First-principles data

Q: What does PBE give for MnO2 (P2/m, #10)?
A: The largest atomic moment is 2.23 μB, the magnetisation is 0.00 T and the lead of parallel spins over the best other order is -87 meV per magnetic atom.
Experiment gives MnO2 (rutile, P42/mnm) an ordered moment of 2.34 μB (for Mn, neutron scattering).

Q: What does r2SCAN+U give for FeVWO7 (P-1)?
A: The volume is 17.6 Å³ per atom.

Task: estimate the PBEsol against the same mixture result for ScCo2B2 (I4/mmm, #139) (compare: mixture).
Answer: energy in PBEsol above the mixture of its competing phases -14 meV per atom

Q: What does r²SCAN give for FeCoSi (P-3m1)?
A: The formation energy is -0.35 eV per atom.

Q: What does r²SCAN give for Ba2GdMoO6 (I4/m, #87)?
A: The largest atomic moment is 6.81 μB and the size of the spin polarisation at Fermi level is 100 %.

Q: What does r²SCAN give for Li2Er3Rh5 (R-3m, #166)?
A: The formation energy is -0.61 eV per atom.

Task: estimate the r²SCAN result for PrMgCo4 (F-43m, #216).
Answer: density 7.34 g/cm³ and energy above competing phases 119 meV/atom

Task: estimate the r²SCAN result for Cu3Au-type Mn3Ge.
Answer: volume 13.8 Å³ per atom

Q: What does r2SCAN+rVV10 give for FeTiO4 (Cmmm, #65)?
A: The density is 4.61 g/cm³ and the cohesive energy is 5.90 eV/atom.

Q: What does DD-r2SCANH with spin-orbit coupling give for NaInTe2 (I4/mcm, #140)?
A: The calculated band gap is 1.52 eV.

Task: estimate the HSE06 result for V3O5(OH) (Cm).
Answer: calculated band gap 1.54 eV

Q: What does r²SCAN give for RbV2O4 (I4/mmm, #139)?
A: The formation energy is -2.42 eV per atom.